First-principles data

1. monoclinic germane (space group C2/c): r2SCAN+rVV10 energy of formation 0.24 eV per atom
2. hexagonal Ti2Ni3Be (space group P63/mmc): r²SCAN computed band gap 0.00 eV
3. trigonal PdPtF6 (space group P-31c): PBE volume 13.8 Å³ per atom [expt.: PdPtF6 (R-3): volume 13.11 Å³/atom (diffraction)]
4. vacancy-ordered double perovskite cesium hexabromoplatinate, gap: HSE06: the Bethe-Salpeter equation (on r2SCAN's bands, from HSE06's gap) photon energy of the first bright exciton (counted from HSE06's gap) 2.11 eV
5. orthorhombic TaWB2 (space group Amm2): PBE bulk modulus 314 GPa [expt.: Ta0.5W0.5B (alloy, Cmcm): bulk modulus 337 GPa (radial X-ray diffraction in a diamond-anvil cell)]
6. orthorhombic WCrRe2B2 (space group Fmm2): r²SCAN energy of formation -0.26 eV per atom
7. rhombohedral H2SiO2 (space group R-3m): G0W0@r2SCAN, before the exciton computed band gap by G0W0, before the exciton 11.01 eV
8. orthorhombic ReMnGe3 (space group Pnc2): r²SCAN net moment 0.40 μB per atom
9. orthorhombic RhBi3 (space group Pnma): r2SCAN+rVV10 energy of formation -0.13 eV per atom
10. trigonal Hg2MoSe2 (space group P3m1): HSEsol net moment 0.00 μB per atom
11. AlTaO4 (space group P21/c): r²SCAN energy of formation -3.14 eV per atom
12. Ag3PS4 (space group Pmn21): r2SCANh volume 21.5 Å³ per atom [expt.: volume 21.32 Å³/atom (diffraction)]
13. orthorhombic Ba2TaO3N (space group Cmc21): r²SCAN energy of formation -2.75 eV per atom
14. tetragonal NaBeP (space group P4/nmm): DD-r2SCANH computed band gap 2.61 eV
15. triclinic Si3(NH3)NH4Br7 (space group P1): r2SCAN+D4 density 2.60 g/cm³, energy above competing phases 91 meV/atom
16. tetragonal Y2Ti2O5Se2 (space group I4/mmm): HSE06 energy of formation -3.01 eV per atom
17. Li2YGe (space group Fm-3m): r²SCAN net moment 0.00 μB per atom
18. AgCuF3 (space group I4/mcm): r²SCAN volume 12.5 Å³ per atom
19. tetragonal diiron boride: r²SCAN energy of formation -0.24 eV per atom [expt.: formation enthalpy -71.13 kJ/mol (298 K)]
20. monoclinic Lu4Ag4O9 (space group Pm): r²SCAN energy of formation -2.28 eV per atom
21. LaNiO3 (space group R-3c): r2SCAN+U+rVV10 largest atomic moment 1.21 μB, magnetisation 0.21 T, size of the spin polarisation at Fermi level 100 %, lead of parallel spins over the best other order 42 meV per magnetic atom
22. rhombohedral BaPa2O6 (space group R-3m): r²SCAN density 8.58 g/cm³, cohesive energy 7.23 eV/atom
23. BP4S3I3 (space group P21/m): r2SCAN+D4 energy of formation -0.16 eV per atom
24. triclinic SrMn4O5 (space group P-1): r2SCAN+U energy of formation -2.13 eV per atom
25. rhombohedral CsHSe (space group R3m): r2SCAN+rVV10 volume 32.0 Å³ per atom
26. PN2 (space group Pa-3): r²SCAN volume 8.8 Å³ per atom
27. CsGdZnTe3 (space group Cmcm): HSE06 energy of formation -1.29 eV per atom
28. rhombohedral thulium hydroxide (space group R3c): optB86b-vdW volume 10.2 Å³ per atom
29. hexagonal HfTiAl (space group P63/mmc): r²SCAN density 7.75 g/cm³, cohesive energy 5.22 eV/atom, states at Fermi level 0.86 per eV per atom
30. tetragonal SrCuO2 (space group P42/mmc): r2SCAN+rVV10 net moment 0.00 μB per atom
31. hexagonal Sc5CAs3 (space group P63/mcm): r²SCAN computed band gap 0.00 eV
32. monoclinic Si3O4BrCl3 (space group C2): r²SCAN electronic permittivity by r2SCAN 1.94